DFT results

Stillinger-Weber (force field) run on Cd2STe in P3m1, P3m1 order with 25% unlike pairs finished: cell volume per atom = 29.1 Å³ per atom
PBE run on AlPtRuTi in P4mm, #99 finished: cell volume per atom = 14.7 Å³ per atom
PET-OMAD-S+D3(BJ) (machine-learned potential) run on ScInAl2N4 in P-42m finished: cell volume per atom = 12.3 Å³ per atom
GFN1-xTB (tight binding) run on Al4NPAs2 in Cm, +3% biaxial strain in the (001) plane finished: cell volume per atom = 19.5 Å³ per atom
SevenNet-0 (machine-learned potential) run on ruthenium (Ru), 6 GPa finished: cell volume per atom = 13.7 Å³ per atom [measured: Ru (P63/mmc) at ambient pressure: volume = 13.55 Å³/atom (diffraction)]
PBEsol run on Cd₄Zn₂SeTe₅ in Pmm2, #25 finished: cell volume per atom = 31.0 Å³ per atom
r²SCAN run on Cd₆SSe₅ in Cm, #8 finished: cell volume per atom = 28.3 Å³ per atom
r²SCAN run on WTaTiN₃ in Pm, #6, 4.5 GPa finished: cell volume per atom = 10.1 Å³ per atom
PBEsol run on ZrSiS4 in R-3m finished: cell volume per atom = 17.2 Å³ per atom
PET-OMAD-S+D3(BJ) (machine-learned potential) run on copper diphosphide (CuP₂) in P2₁/c, #14 finished: cell volume per atom = 15.0 Å³ per atom [measured: volume = 16.14 Å³/atom (diffraction)]
PBEsol run on body-centered cubic rubidium, +2% uniaxial deformation along [001] finished: cell volume per atom = 84.9 Å³ per atom [measured: unstrained Rb (Im-3m): volume = 88.14 Å³/atom (77 K, diffraction)]
r²SCAN run on Zr₃Hf₂O₁₀ in C2/m, #12 finished: cell volume per atom = 10.9 Å³ per atom
SevenNet-0 (machine-learned potential) run on tellurium trioxide (TeO₃) in R-3c, #167 finished: cell volume per atom = 12.1 Å³ per atom [measured: volume = 11.35 Å³/atom (diffraction)]
MACE-MPA-0+D3(BJ) (machine-learned potential) run on Y2Sc3N5 in C2/m, -0.75% biaxial strain in the (001) plane finished: cell volume per atom = 12.5 Å³ per atom
LDA run on Au₂SrSe₄ in I4₁/a, #88 finished: cell volume per atom = 24.2 Å³ per atom
SevenNet-l3i5 (machine-learned potential) run on silicon carbide (SiC) in P3m1, #156 finished: cell volume per atom = 10.4 Å³ per atom [measured: SiC (R3m): volume = 10.35 Å³/atom (diffraction)]